Pb3Hg3Se5Te in P3m1 by PET-OMAD-S (machine-learned potential) → cell volume per atom 34 A^3/atom
triclinic MoN2F4 in P-1, triclinic, -1.6% [100] uniaxial strain by r2SCAN+rVV10 → cell volume per atom 16 A^3/atom
rhombohedral YSc2AlN4 in R-3m, rhombohedral, -1.6% (10-10) biaxial strain by HSE06 → cell volume per atom 11 A^3/atom
tetragonal Ta4CoSi in I422, tetragonal, -1.6% [110] uniaxial strain by PBEsol → cell volume per atom 15 A^3/atom
orthorhombic SrLaAuSTe2 in Cmcm, orthorhombic by PET-OMat-S (machine-learned potential) → cell volume per atom 30 A^3/atom
tetragonal Al2SnS in I-42d, tetragonal by PET-OMAD-S (machine-learned potential) → cell volume per atom 24 A^3/atom
monoclinic LuScIn4S8 in C2/m, monoclinic, -2% (010) biaxial strain by HSE06 → cell volume per atom 24 A^3/atom
rock-salt indium(III) nitride, -1% [111] uniaxial strain by TM → cell volume per atom 13 A^3/atom; vs expt.: unstrained InN (P63mc): volume = 15.39 Å³/atom (diffraction)
tetragonal TaV5W2 in I4/mmm, tetragonal by r2SCAN+SOC → cell volume per atom 14 A^3/atom
monoclinic CaAgSn in C2, monoclinic by PBEsol → cell volume per atom 24 A^3/atom
rhombohedral Hg4MgSeTe4 in R3m, rhombohedral by N12 → cell volume per atom 34 A^3/atom
orthorhombic Al4GaP3Se3 in Pmm2, orthorhombic by SCAN+rVV10 → cell volume per atom 22 A^3/atom
hexagonal Ta4Pt3 in P6/mmm, hexagonal by TPSS → cell volume per atom 17 A^3/atom
rhombohedral AgNiTe2 in R-3m, rhombohedral by SevenNet-l3i5 (machine-learned potential) → cell volume per atom 22 A^3/atom
orthorhombic Ti2CoRuPt2Al2 in C222, orthorhombic by HSE06 → cell volume per atom 14 A^3/atom
MgCd6Se5Te2 in R3m by PBEsol → cell volume per atom 30 A^3/atom
trigonal beryllium selenide in P-3m1, trigonal by LDA → cell volume per atom 17 A^3/atom
Pt5InSi in P4/mmm by TM → cell volume per atom 16 A^3/atom
trigonal YScCu2Ga2 in P-3m1, trigonal, pressure: 9 GPa by vdW-DF-cx → cell volume per atom 16 A^3/atom
AuSn in P21/m by rev-vdW-DF2 → cell volume per atom 22 A^3/atom; vs expt.: AuSn (P63/mmc): volume = 22.35 Å³/atom (diffraction)
cubic molybdenum diphosphide in Fd-3m, cubic by mBEEF → cell volume per atom 46 A^3/atom
tetragonal MgZnO2 in P4/mmm, tetragonal, -0.5% [110] uniaxial strain by SCAN+rVV10 → cell volume per atom 9 A^3/atom
B2 MnRh, +0.8% (110) biaxial strain by HSE06 → cell volume per atom 15 A^3/atom; vs expt.: unstrained MnRh (Pm-3m): volume = 14.10 Å³/atom (diffraction)
HfCo2Ga in Fm-3m by HISS (remark: doubtful) → cell volume per atom 15 A^3/atom